Calculated properties

Task: estimate the LDA result for cubic antiperovskite Sr3PbO.
Answer: cell volume per atom 26 Å3/atom
Experimentally, Sr3PbO (Pm-3m) has a volume of 27.32 Å³/atom (diffraction).